Computed values

* (11-20)-oriented MgZnSSe surface [P3m1], 4.0-Å-thick slab: GGA-PBE theoretical smallest direct gap 3.103 eV
* (11-20)-oriented SrMgSeTe surface [R3m], 6.5-Å-thick slab: HSE theoretical smallest direct gap 2.530 eV
* (11-20)-oriented ordered Sn0.25Si0.25Ge0.5 surface [R3m], 6.2 Å layer with hydrogen surface passivation: WC theoretical smallest direct gap 1.496 eV
* (10-10)-oriented ordered Al0.5Ga0.5N surface [R-3m], 5.1-Å-thick slab: HSE03 theoretical smallest direct gap 0.251 eV
* (001)-oriented AlTaO4 surface [C2/m], 18.5-Å-thick slab: PBE0@PBE theoretical smallest direct gap 6.585 eV
* (001)-oriented SrCaSi surface [Pnma], 18.0-Å-thick slab: HSE06@PBE theoretical smallest direct gap 0.650 eV
* (111)-oriented Li2O surface [Fm-3m], 21.4-Å-thick slab: PBE+D3 theoretical smallest direct gap 3.350 eV
* (110)-oriented chalcopyrite BeSnP2 surface, 7.6-Å-thick slab: r²SCAN+D3(BJ) theoretical smallest direct gap 1.315 eV
* WSSe [R3m], sheet, 3 layers: DFT-LDA theoretical smallest direct gap 0.642 eV; vs experimental value: WSSe (alloy, P63/mmc): optical gap 1.77 eV (1 layer, micro-photoluminescence peak)
* (010)-oriented ordered Ga0.5Al0.5Sb surface [Cm], 4.4-Å-thick slab: HSE06@PBE theoretical smallest direct gap 1.899 eV
* (100)-oriented RbAuS surface [Cmcm], 16.5-Å-thick slab: GGA-PBEsol theoretical smallest direct gap 1.821 eV
* (100)-oriented Pb2SnSe2Te surface [Imm2], 6.5-Å-thick slab: HSE (remark: doubtful: the step to a band edge, which was taken from another method's bands, may not hold here) theoretical smallest direct gap 0.234 eV